DFT results

We ran GFN1-xTB (tight binding) on AlB3N4 (Imm2) (under 1.5 GPa) and found that its mean electron effective mass is 1.28 m_e.
When ferroelectric LiNbO3 (R3c) (-1.5% biaxial strain in the (0001) plane) is calculated with LDA, the energy relative to the unstrained cell is 3.928 meV/atom and the mean in-plane stress, positive in tension is -3.769 GPa.
When CoAuCuIn (F-43m) is calculated with LDA, the density of states within about 0.2 eV of the Fermi level is 0.677 states/eV per atom, the mean Fermi velocity is 4.517 10⁵ m/s, the spin polarisation near the Fermi level is -18.42 % and the largest spin moment on one atom is 0.409 μB.
We ran r2SCAN on cubic CsPbBr3 and found that its mean electron effective mass is 0.23 m_e.
We ran PET-OMat-S (machine-learned potential) on TiMoN2 (P-6m2) and found that its shear modulus (Hill average) is 202.0 GPa, its Young's modulus (Hill average) is 498.9 GPa, its elastic constant C11 is 573.9 GPa, its elastic constant C12 is 183.7 GPa, its elastic constant C13 is 165.7 GPa and its elastic constant C33 is 645.4 GPa.
When hexagonal GeSb4Te7 (P-3m1) (+2.4% biaxial strain in the (0001) plane, other dimensions held) is calculated with r²SCAN+rVV10, the mean distance to the nearest neighbour is 3.042 Å, the shortest distance from Sb to its first shell of neighbours is 3.027 Å and the longest distance from Sb to its first shell of neighbours is 3.211 Å.
We ran SevenNet-l3i5+D3(BJ) (machine-learned potential) on trigonal Te (P3121) (+0.75% biaxial strain in the (0001) plane) and found that its volume is 32.5 Å³/atom. In the lab, unstrained Te (P3121) shows a volume of 33.94 Å³/atom (diffraction).
When AlCoPtNi (Pmmm) (+2% uniaxial strain along [001], other dimensions held) is calculated with LDA, the density of states within about 0.2 eV of the Fermi level is 1.125 states/eV per atom, the mean Fermi velocity is 2.247 10⁵ m/s, the spin polarisation near the Fermi level is -53.90 % and the largest spin moment on one atom is 1.173 μB.
When MgAg2 (Fd-3m) is calculated with PET-OMat-S (machine-learned potential), the shear modulus (Hill average) is 17.47 GPa, the Young's modulus (Hill average) is 48.11 GPa, the elastic constant C11 is 77.99 GPa, the elastic constant C12 is 58.80 GPa, the elastic constant C44 is 26.08 GPa and the Poisson's ratio (Hill average) is 0.377.
When cubic CsPbCl3 (Pm-3m) is calculated with SCAN, the Poisson's ratio (Hill average) is 0.319, the longitudinal speed of sound in a polycrystal is 3.177 km/s, the transverse speed of sound in a polycrystal is 1.637 km/s and the elastic Debye temperature is 165.6 K. As measured, it has a Poisson's ratio of 0.373 (cubic perovskite, 323 K, Hill average of single-crystal constants, pulse ultrasonic elastic constants), a longitudinal speed of sound of 2.594 km/s (cubic perovskite, single crystal, 323 K, isotropic Hill average from single-crystal elastic constants, ultrasonic pulse), a transverse speed of sound of 1.166 km/s (cubic perovskite, single crystal, 323 K, isotropic Hill average from single-crystal elastic constants, ultrasonic pulse) and a Debye temperature of 119 K (cubic perovskite, single crystal, 323 K, from elastic constants, isotropic Hill average from single-crystal elastic constants, ultrasonic pulse).
When FeCo3 (Pmm2) is calculated with PBE, the density of states within about 0.2 eV of the Fermi level is 1.123 states/eV per atom, the mean Fermi velocity is 2.159 10⁵ m/s, the spin polarisation near the Fermi level is -70.27 % and the largest spin moment on one atom is 2.488 μB.
We ran LDA on LiBaBi (P-6m2) and found that its hole mass (harmonic mean over directions) is 0.073 m_e.
When WS2 (P63/mmc) is calculated with LDA (remark: without LO-TO splitting), the highest zone-center phonon frequency is 445 cm-1. As measured, it has a highest zone-centre phonon of 438.3 cm⁻¹ (powder, 300 K, infrared reflectance).
We ran revPBE on TiW (Cmmm) (biaxially strained by -1% in the (001) plane) (remark: doubtful) and found that its energy relative to the unstrained cell is 2.975 meV/atom.
When Sn2GeTe3 (P-3m1) is calculated with r2SCAN, the volume is 30.5 Å³/atom.
When In4TeSe2S (Fmm2) (biaxially strained by -2% in the (001) plane) is calculated with PBEsol, the energy relative to the unstrained cell is 4.670 meV/atom and the mean in-plane stress, positive in tension is -1.433 GPa.
When FeGa2Te4 (P-42m) is calculated with r2SCAN (remark: not the ground state), the net magnetic moment is 0.57 μB/atom.
When Li4SrSe2Br2 (P4/mmm) (-1.5% uniaxial strain parallel to [110]) is calculated with PBE, the volume is 25.9 Å³/atom.
We ran PET-OMAD-S (machine-learned potential) on HfMoN2 (P-6m2) and found that its bulk modulus is 240 GPa.
We ran r²SCAN+rVV10 on K2TeCl3Br3 (R3m) and found that its hole mass (harmonic mean over directions) is 1.488 m_e.
When a 2D slab of Ga4Te2SeS (ε = +2% along the shortest lattice translation, zero transverse strain) is calculated with HSE06@PBE (remark: doubtful), the electron affinity is 3.88 eV.
We ran SevenNet-0 (machine-learned potential) on D03 Fe3Ga (remark: without LO-TO splitting) and found that its highest zone-center phonon frequency is 227 cm-1.
We ran PBEsol on Hf3ZrO8 (P-42m) (biaxially strained by +1% in the (001) plane) and found that its mean electron effective mass is 0.82 m_e.
When Hf2Ga6C (Fm-3m) is calculated with PET-OMat-S (machine-learned potential) (remark: without LO-TO splitting), the highest zone-center phonon frequency is 254 cm-1.